La9Sb16Br3 (P63/m): theory against experiment

Volume: calculated: r2SCAN+rVV10 30.52 Å³/atom | expt.: 30.14 Å³/atom (293 K, diffraction)